{"compound": "Cu2ZnSnS4", "space_group": "Pmn2_1, no. 31", "method": "HSE06", "energy of formation [eV/atom]": -0.6, "lab value": "Cu2ZnSnS4 (I-4): formation enthalpy = -467.6 kJ/mol, or -0.6058 eV/atom"}
{"compound": "Ti6Sb2O", "space_group": "P-3m1", "method": "r²SCAN", "energy of formation [eV/atom]": -1.0}
{"compound": "Ta2SiTe4", "space_group": "P-1, no. 2", "method": "r2SCAN+rVV10", "energy of formation [eV/atom]": -0.5}
{"compound": "SnAs", "space_group": "P6_3/mmc, no. 194", "method": "r2SCAN+rVV10", "energy of formation [eV/atom]": -0.1}
{"compound": "La2MgBi", "space_group": "Fm-3m, no. 225", "method": "r²SCAN", "energy of formation [eV/atom]": -0.5}
{"compound": "AgCu3O4", "space_group": "P4_2/m, no. 84", "method": "r2SCAN+U", "energy of formation [eV/atom]": -0.6}
{"compound": "LuZnPO", "space_group": "R-3m, no. 166", "method": "r2SCAN+rVV10", "energy of formation [eV/atom]": -2.1}
{"compound": "HBO2", "space_group": "P21", "method": "r²SCAN", "energy of formation [eV/atom]": -2.0, "lab value": "HBO2 (phase not stated): formation enthalpy = -794.25 kJ/mol, or -2.058 eV/atom (298.15 K)"}
{"compound": "BaSn2Sb2", "space_group": "R-3m", "method": "r2SCAN+rVV10", "energy of formation [eV/atom]": -0.5}
{"compound": "Sn3SbTe2", "space_group": "Immm, no. 71", "method": "r2SCAN+rVV10", "energy of formation [eV/atom]": -0.2}
{"compound": "NiV2O5", "space_group": "Cmcm, no. 63", "method": "r2SCAN+U", "energy of formation [eV/atom]": -2.1}
{"compound": "CuCd", "space_group": "Pm-3m", "method": "r2SCAN+rVV10", "energy of formation [eV/atom]": 0.0}
{"compound": "ScIn2S4", "space_group": "P-3m1, no. 164", "method": "r2SCAN+rVV10", "energy of formation [eV/atom]": -1.2}
{"compound": "SnV2O7", "space_group": "Pa-3, no. 205", "method": "r²SCAN", "energy of formation [eV/atom]": -2.3}
{"compound": "NbMo2", "space_group": "I4/mmm, no. 139", "method": "r²SCAN", "energy of formation [eV/atom]": -0.1}
{"compound": "Zn11Tl", "space_group": "I4_1/amd, no. 141", "method": "r²SCAN", "energy of formation [eV/atom]": 0.0}
{"compound": "KAu8Ga14", "space_group": "P-3m1, no. 164", "method": "r²SCAN", "energy of formation [eV/atom]": -0.2}
{"compound": "CaAg2", "space_group": "Imma, no. 74", "method": "r2SCAN+rVV10", "energy of formation [eV/atom]": -0.3, "lab value": "formation enthalpy = -72.31 kJ/mol, or -0.2498 eV/atom (KHg2 type, solution calorimetry)"}
{"compound": "Na4AuBi", "space_group": "I41/amd", "method": "r²SCAN", "energy of formation [eV/atom]": -0.4}
{"compound": "Li4Mg4Pt3AuIn4", "space_group": "P-43m, no. 215", "method": "PBEsol", "energy of formation [eV/atom]": -0.6}
{"compound": "Ge2WO6", "space_group": "Cc, no. 9", "method": "r2SCANh", "energy of formation [eV/atom]": -1.8}
{"compound": "NiBe5", "space_group": "F-43m, no. 216", "method": "r²SCAN", "energy of formation [eV/atom]": -0.2}
{"compound": "zincblende CoN", "method": "r²SCAN", "energy of formation [eV/atom]": 0.1}
{"compound": "Cs2TiSnW2O8(AsO4)2", "space_group": "P1, no. 1", "method": "r²SCAN", "energy of formation [eV/atom]": -2.1}